First-principles data

S2 Ta1 Te2 W1 in P3m1, #156
functional: rev-vdW-DF2
calculated band gap: 0.00 eV

RaAlInTe4 in I222, -2.4% uniaxial strain along [100]
functional: GGA-PBEsol
calculated band gap: 0.84 eV

C1 N2 Si1 Ti4 in Pmm2, #25
functional: HSE
calculated band gap: 0.00 eV

As4 Cd1 Ga1 In1 Sn1 in I-4, #82
functional: GW (G0W0 from r²SCAN)
calculated band gap: 0.43 eV

ordered Hg0.75Zn0.25S0.5Se0.5 in Cmm2, #35
functional: WC
calculated band gap: 0.00 eV

Ag1 Ni1 Sn1 in I4/mmm, #139
functional: HSE12s
calculated band gap: 0.00 eV

Al3 Zr1 in R-3m, #166
functional: r²SCAN
calculated band gap: 0.00 eV
lab value: Al3 Zr1 (tetragonal, I4/mmm): band gap = 0 eV (a metal, no gap)

Bi1 Rb1 S1 Te1 in R3m, #160
functional: HSE
calculated band gap: 1.95 eV

Al1 Co1 Ir1 Sc1 in F-43m, #216
functional: optB86b-vdW+SOC
calculated band gap: 0.00 eV

La1 Nb1 O4 in P2/c, #13
functional: DD-r²SCANH
calculated band gap: 5.58 eV
lab value: La1 Nb1 O4 (monoclinic fergusonite, C2/c): band gap = 4.35 eV (powder, UV-vis diffuse reflectance)

Cd2 Cs2 S1 Se2 in C2/m, #12, -2% biaxial strain parallel to (100)
functional: RS-DDH
calculated band gap: 2.89 eV

As2 Lu1 P1 in Pm, #6
functional: HSE
remark: doubtful
calculated band gap: 0.23 eV

Pt2 S6 W1 in C2/m, #12
functional: HISS
calculated band gap: 0.00 eV

LaCo3Pd2 in Cmmm
functional: HSE
calculated band gap: 0.00 eV

Cu1 K1 Mg1 S2 in P2/c, #13, under 1.5 GPa pressure
functional: DD-RSH-CAM
calculated band gap: 4.64 eV

Nb1 Ru1 Ta2 in P4/mmm, #123, -1.5% biaxial strain parallel to (100)
functional: OFR2
calculated band gap: 0.00 eV

B19 MoIr in Pmma, -1% uniaxial strain along [001]
functional: HSE
calculated band gap: 0.00 eV
lab value: unstrained MoIr (Pmma): band gap = 0 eV (a metal, no gap)

Li5CuO4 in C2/m, -1.5% biaxial strain in the (100) plane
functional: PBEsol+DMFT
calculated band gap: 1.90 eV

Pb1 Te1 in P63/mmc, #194
functional: PBEsol0
calculated band gap: 0.89 eV
lab value: Pb1 Te1 (Fm-3m): band gap = 0.3 eV (approximate)

β-WP2, biaxially strained by +2% in the (001) plane, cell otherwise fixed
functional: WC
calculated band gap: 0.00 eV
lab value: unstrained WP2 (Cmc21): band gap = 0 eV (a metal, no gap)

As1 Ga3 P2 in Imm2, #44, using the Al3P2As cell parameters
functional: B1WC
calculated band gap: 2.12 eV

As6 Ga7 Sb1 in I-4m2, #119
functional: HISS
calculated band gap: 1.37 eV

HfAu2CuZn2 in C2/m
functional: HSEsol
calculated band gap: 0.00 eV

As4 Hg1 Sc4 Se1 in R3m, #160
functional: HSE
calculated band gap: 2.13 eV

ordered BeZn1.5Cd0.5Se1.5S0.5Te in P1, #1
functional: HSE
calculated band gap: 2.36 eV

Zn2In3AlO8 in R-3m
functional: GW (G0W0 from r²SCAN)
calculated band gap: 3.43 eV

Au2 Hf1 Se5 Sr2 in C2/m, #12
functional: HSE
calculated band gap: 0.77 eV

In1 S1 in R-3m, #166, biaxially strained by -3% in the (0001) plane, cell otherwise fixed
functional: HSE06+D3(BJ)
calculated band gap: 2.12 eV
lab value: unstrained In1 S1 (β, orthorhombic, Pnnm): band gap = 2.07 eV (indirect)

Hg2InAlI4 in P1
functional: N12-SX
calculated band gap: 2.06 eV

Gd3 N1 Sc1 in Pm-3m, #221
functional: PBEsol+SOC
calculated band gap: 0.00 eV

N4 Ta1 Ti2 Zr1 in I4/mmm, #139, using the Ti2TaNbN4 cell parameters
functional: WC
calculated band gap: 0.00 eV

Mo2 Pt1 Rh1 in I4/mmm, #139
functional: HSE
calculated band gap: 0.00 eV